Computed values

β-FeB (Pnma), -0.8% biaxial strain in the (001) plane by PET-OMat-S (machine-learned potential) → volume per atom 7.9 Å^3/atom [measured: unstrained FeB (Pnma): volume 8.23 Å³/atom (300 K, diffraction)]
LaYAlGaO6 (R3), -3% biaxial strain in the (0001) plane by PBE0@PBE → computed min. direct gap 7.692 eV
Fe2CoNiB4 (Pm, monoclinic) by PET-OMat-S (machine-learned potential) → lowest optical phonon frequency at Γ (imaginary shown as negative) 188.7 cm^-1
LaSc (P4/mmm, tetragonal) by r²SCAN (remark: doubtful: it relaxed to a cell whose proportions differ from the given one's by over 8%) → near-Fermi-level density of states (DOS, window half-width ≈ 0.2 eV) 1.115 states/eV per atom, average Fermi velocity 4.054 10⁵ m/s
Cd4SbB3O10 (Cm, monoclinic) by MACE-MPA-0 (machine-learned potential) → VRH shear modulus G 31.33 GPa, Hill Young's modulus EH 82.93 GPa, Poisson's ratio (Hill) 0.323, polycrystalline longitudinal sound velocity 4.668 km s⁻¹, aggregate shear-wave velocity VS 2.385 km s⁻¹, Debye temperature ΘD from the average sound velocity 340.2 K
Li2NaGa2 (I4/mmm, tetragonal) by RPBE → near-Fermi-level density of states (DOS, window half-width ≈ 0.2 eV) 0.430 states/eV per atom
Co3Ta2Si4 (P-3m1) by MACE-MPA-0 (machine-learned potential) → bulk modulus K 180 GPa
AgBiPCl, sheet, +1% biaxial strain in its plane by LDA (remark: without LO-TO splitting) → highest Γ-point phonon frequency 296 cm^-1